orthorhombic CBr₃F (fluorotribromomethane) in Pnma, orthorhombic, under 1.5 GPa
functional: r²SCAN+D3(BJ)
theoretical minimum direct band gap: 3.589 eV

Sn3GeO8 in Immm, on the lattice of V3GeO8
functional: r2SCAN
theoretical minimum direct band gap: 3.790 eV

monoclinic C₆Cl₂N₂S₄ in P2₁/c, monoclinic, under 4 GPa
functional: HISS
theoretical minimum direct band gap: 1.425 eV

Bi3SbO2S4 in Cm
functional: GLLB-SC
theoretical minimum direct band gap: 2.606 eV

In2GaBSb4 in I-42m
functional: HSE06
theoretical minimum direct band gap: 0.253 eV

Mg4BiSe2Cl in I4/mmm
functional: r2SCAN
theoretical minimum direct band gap: 1.944 eV

Li2SrGeSe4 in I-42m
functional: PBEsol
theoretical minimum direct band gap: 1.125 eV

monoclinic Al₈C₂S₇O in Cm, monoclinic
functional: DD-RSH-CAM
theoretical minimum direct band gap: 3.587 eV

Hg3Bi2S2Cl8 in C2/m, -0.8% biaxial strain in the (100) plane
functional: rev-vdW-DF2
theoretical minimum direct band gap: 2.915 eV
experimental value: unstrained Hg3Bi2S2Cl8 (C2/m): optical gap = 3.26 eV (at an unstated temperature, by optical measurement)

orthorhombic Cd₂BeTe₃ in Cmc2₁, orthorhombic, cell parameters taken from BeHg₂Te₃
functional: r2SCAN
theoretical minimum direct band gap: 1.880 eV

Na3TaF8 in C2/c, at 6 GPa
functional: HSE06
theoretical minimum direct band gap: 6.813 eV

rhombohedral Bi₂Se₂Te in R3m, rhombohedral, biaxially strained by +1% in the (0001) plane
functional: rev-vdW-DF2
theoretical minimum direct band gap: 0.220 eV
experimental value: unstrained Bi2Se2Te (alloy, R-3m): band gap = 0.25 eV (ARPES at 10-80 K)

monoclinic InK₄BrCl₄ in Cm, monoclinic, biaxially strained by +1.2% in the (001) plane
functional: HSE06
theoretical minimum direct band gap: 4.080 eV

monoclinic NbCa₂N₃ in C2/c, monoclinic
functional: HSE06
theoretical minimum direct band gap: 3.497 eV

monoclinic ordered Mg₀.₆Zn₀.₄Te in Cm, monoclinic
functional: vdW-DF2
theoretical minimum direct band gap: 1.902 eV

RbCuC2 in P42/mmc
functional: PBEsol
theoretical minimum direct band gap: 1.808 eV